Computed values

1. InAgBr2I2 [P1, No. 1]: MS0 volume 40.7 Å³/atom
2. sodium barium antimonide NaBaSb [F-43m, No. 216]: PET-OMat-S (machine-learned potential) volume 41.9 Å³/atom
3. zirconium titanium nitride ZrTi2N3 [P-6m2, No. 187]: GAM volume 10.6 Å³/atom
4. hafnium molybdenum oxide HfMo2O [Cmmm, No. 65]: LAK volume 15.1 Å³/atom
5. cesium barium platinum oxide Cs2BaPtO4 [I-4m2, No. 119]: MACE-MPA-0 (machine-learned potential) volume 21.6 Å³/atom
6. GeSi3 [R-3], -0.5% uniaxial strain along [0001]: r2SCAN volume 18.9 Å³/atom
7. chalcopyrite MgSiP2 [I-42d, No. 122], uniaxially strained by +1% along [110]: BLYP volume 22.0 Å³/atom [experimental value: unstrained MgSiP2 (I-42d): volume 20.65 Å³/atom (diffraction)]
8. Ti2WB2 [P4/mbm]: r2SCAN volume 11.5 Å³/atom
9. Bi2Ba2O2Te2S [C2/m, No. 12]: HSE12s volume 28.4 Å³/atom
10. niobium titanium germanide NbTiGe [I4/mmm, No. 139]: PBEsol volume 16.0 Å³/atom
11. tantalum telluride TaTe4 [P4/mcc, No. 124], uniaxially strained by -0.8% along [001]: PBEsol volume 28.5 Å³/atom [experimental value: unstrained TaTe4 (P4cc): volume 28.89 Å³/atom (diffraction)]
12. Au4Al3 [I4/mmm]: PBEsol volume 16.2 Å³/atom
13. Al3In2PAs4 [I-4m2, No. 119]: LDA volume 23.8 Å³/atom
14. Cu3Sc3SiSe8 [P-4], -3.6% biaxial strain in the (001) plane: r2SCAN volume 24.1 Å³/atom
15. SrCd2PbTeSe3 [Pm]: HSE06 volume 32.1 Å³/atom
16. magnesium zinc sulfide MgZnS2 [R-3m, No. 166]: PET-OMAD-S (machine-learned potential) volume 22.4 Å³/atom
17. molybdenum ruthenium silicide MoRu3Si2 [P4/mmm, No. 123]: SG4 volume 12.9 Å³/atom
18. Ca-Hf-Pt-Sn compound CaHfPt2Sn [I-4m2, No. 119]: HISS volume 21.8 Å³/atom
19. L12 AgPt3 [Pm-3m, No. 221], uniaxially strained by -0.8% along [001]: LAK volume 16.6 Å³/atom [experimental value: unstrained AgPt3 (Pm-3m): volume 14.83 Å³/atom (diffraction)]
20. TiAs2 [P6422]: PET-OMat-S (machine-learned potential) volume 16.7 Å³/atom
21. ZnMg3Se2Te2 [Amm2, No. 38]: r²SCAN+rVV10 volume 28.4 Å³/atom
22. tantalum gallium boride TaGaB [P21/m, No. 11]: r2SCAN volume 12.5 Å³/atom
23. sodium nickel oxide Na2NiO2 [R-3m, No. 166]: r2SCAN volume 14.3 Å³/atom [experimental value: Na2NiO2 (Cmc21): volume 11.84 Å³/atom (diffraction)]
24. SrMgGe [Pnma]: PET-OMAD-S (machine-learned potential) volume 25.1 Å³/atom